First-principles data

PBE gives TiS$_2$ (titanium disulfide) (#137) (at 4 GPa) an average volume per atom of 17.6 Å³/atom. In the lab, TiS2 (C2/m) at ambient pressure shows a volume of 39.12 Å³/atom (diffraction).
rigid-ion Morse (force field) gives Ba2TiSnO6 (Fm-3m) (+0.75% biaxial strain in the (110) plane) an average volume per atom of 13.5 Å³/atom.
PBEsol gives hexagonal iron telluride (#194) (uniaxial strain ε = -1% along [0001]) a unit-cell edge length a of 4.022 Å, a unit-cell edge length c of 4.926 Å, a density of 8.827 g/cm³, an average nearest-neighbor distance ⟨d$_{NN}$⟩ of 2.546 Å, a min. Te–1NN distance of 2.629 Å and a distance from Te to its farthest first-shell neighbor of 2.629 Å. In experiments on unstrained FeTe (NiAs type, P63/mmc), a = 3.8, c = 5.65 Å (composition may deviate from nominal). In experiments on unstrained FeTe (tetragonal, P4/nmm), the density is 6.8 g/cm³ (298 K).
PET-OMAD-S (machine-learned potential) predicts that Cu$_6$SnSb (#25) has an incompressibility of 108 GPa.
WC predicts that RuCuAg (I4mm) (+1.5% biaxial strain in the (110) plane) has a DOS within ~0.2 eV of E$_F$ of 0.884 states/eV per atom and a mean Fermi velocity ⟨v$_F$⟩ of 3.945 10⁵ m/s.
r²SCAN+D3(BJ) predicts that ordered Mg$_{0.5}$Zn$_{0.5}$Te (#115) (remark: doubtful: it includes the strain energy of another functional's geometry) has an E$_{form}$ of -0.77 eV/atom.
SevenNet-0 (machine-learned potential) predicts that CaPd5 (P6/mmm) (remark: without LO-TO splitting) has a highest phonon wavenumber at q = 0 (without LO–TO splitting) of 252 cm^-1.
PBE+D3(BJ) gives MoReS$_2$Se$_2$ (#6) an average volume per atom of 18.5 Å³/atom.